DFT results

We ran DFT (LDA) on ordered ZnS0.5Se0.5 (P-4m2) (biaxial ε_∥ = -2%, (001) plane) and found that its cell volume per atom is 19.8 Å^3/atom. We ran PET-OMAD-S (machine-learned potential) on TiSi3C4 (P3m1) and found that its cell volume per atom is 11.0 Å^3/atom. Measurements on LaSi (Pnma) find a volume of 25.16 Å³/atom (diffraction). We ran PET-OMAD-S (machine-learned potential) on FeB-type LaSi and found that its cell volume per atom is 24.8 Å^3/atom. When ordered Mg0.5Cd0.5Te (P-4m2) is calculated with HSE06@PBE, the computed energy band gap is 2.26 eV. Measurements on BaMg2Sb2 (P-3m1) find a volume of 31.92 Å³/atom (diffraction). We ran DFT-PBEsol on BaMg2Sb2 (C2/m) and found that its cell volume per atom is 31.6 Å^3/atom. We ran DFT-PBE on NbW2 (P-3m1) and found that its cell volume per atom is 16.7 Å^3/atom. When InAlN2 (R-3m) (+2% biaxial strain in the (0001) plane) is calculated with DFT-PBEsol, the cell parameter a is 3.137 Å, the unit-cell parameter c is 15.16 Å, the volumetric mass density is 6.548 g/cc, the average nearest-neighbor distance is 2.165 Å, the shortest Al–neighbor distance in the first coordination shell is 2.117 Å and the maximum first-shell bond length around aluminum is 2.117 Å. We ran DFT-PBEsol on B11 ZrAg (P4/nmm) and found that its resistivity ρ at 300 K is 14.6 uOhm cm. We ran DFT (LDA) on AlBN2 (R3m) and found that its cell volume per atom is 8.0 Å^3/atom. When RhNiAl2 (P4/mmm) is calculated with DFT-r2SCAN (remark: without LO-TO splitting), the highest phonon wavenumber at q = 0 (without LO–TO splitting) is 407 1/cm. When ordered K0.5Na0.5H (P4/mmm) is calculated with DFT-PBEsol, the G_H is 13.82 GPa, the VRH Young's modulus is 33.04 GPa, the max. Γ phonon freq. (computed cell) is 812.9 1/cm, the ν (Hill average) is 0.196, the longitudinal wave velocity of the polycrystalline aggregate is 5.007 km/s and the polycrystalline transverse sound velocity is 3.080 km/s. We ran DFT-PBEsol on AgNi (P-3m1) (on the lattice of RuNi) and found that its electronic density of states near the Fermi level (within about 0.2 eV) is 0.940 states/eV per atom, its mean magnitude of the group velocity on the Fermi surface is 2.790 10⁵ m/s, its spin polarisation of the electronic states near the Fermi level is -58.45 % and its largest on-site spin moment is 0.475 Bohr magnetons.